GaTa₂ (space group I4/mmm)
functional: DFT (r2SCAN)
N(E) within ~0.2 eV of E_F: 0.766 states/eV per atom
mean carrier speed at the Fermi energy: 3.250 10⁵ m/s
direction-averaged ω_p: 3.927 eV
ħω_p,ab: 3.745 eV
c-axis Drude plasma frequency: 4.266 eV
orientation-averaged ρλ product: 12.07 10⁻¹⁶ Ω m²

V (space group Im-3m)
functional: DFT (r2SCAN)
N(E) within ~0.2 eV of E_F: 1.690 states/eV per atom
mean carrier speed at the Fermi energy: 4.114 10⁵ m/s
direction-averaged ω_p: 8.213 eV
orientation-averaged ρλ product: 3.538 10⁻¹⁶ Ω m²
lab value: plasma energy = 5.16 eV (Drude fit by eye to infrared optical constants)

FeB-type titanium monoboride
functional: LAK
N(E) within ~0.2 eV of E_F: 0.436 states/eV per atom

BaLaO₆Zr₂ (space group P4/mmm)
functional: optPBE-vdW
N(E) within ~0.2 eV of E_F: 0.476 states/eV per atom

NbPd₂ (space group Cmcm), on the lattice of NbNi2
functional: rSCAN
N(E) within ~0.2 eV of E_F: 0.675 states/eV per atom

InLu₂ (space group P6₃/mmc)
functional: DFT (r2SCAN)
N(E) within ~0.2 eV of E_F: 1.022 states/eV per atom

Nb3W (space group Pm-3n), +1.12% shear strain between [001] and [110]
functional: DFT (r2SCAN)
N(E) within ~0.2 eV of E_F: 1.183 states/eV per atom
strain-induced change in total energy: -0.153 meV per atom
shearing stress (τ): -0.121 GPa

α-bismuth, +3% uniaxial strain along [1-100]
functional: HSE12s
N(E) within ~0.2 eV of E_F: 0.050 states/eV per atom
strain-induced change in total energy: 5.065 meV per atom
uniaxial stress (+ tensile, − compressive): 1.533 GPa

FeV (space group Pm-3m), -2% biaxial strain in the (001) plane
functional: DFT (PBEsol)
N(E) within ~0.2 eV of E_F: 1.348 states/eV per atom
mean carrier speed at the Fermi energy: 2.744 10⁵ m/s
spin polarisation in the vicinity of the Fermi level: 58.94 %
highest spin moment of any atom: 0.840 Bohr magnetons
mean in-plane stress σ_∥ (positive = tensile): -4.012 GPa
lab value: unstrained FeV (Pm-3m): ordered moment = 0.9 μB (for Fe, ordered alloy, sublattice average, slight atomic disorder, neutron diffraction)

ditungsten boride (space group I4/mcm), +4.5% uniaxial strain along [100]
functional: r2SCAN+SOC
N(E) within ~0.2 eV of E_F: 0.501 states/eV per atom
strain-induced change in total energy: 30.73 meV per atom
uniaxial stress (+ tensile, − compressive): 17.38 GPa

GaSn₃Sr (space group I4mm)
functional: hybrid DFT (HSE06)
N(E) within ~0.2 eV of E_F: 0.352 states/eV per atom

GaNb₆Pt (space group Pm3̄), on the lattice of Mo6PtGa
functional: OFR2
N(E) within ~0.2 eV of E_F: 1.394 states/eV per atom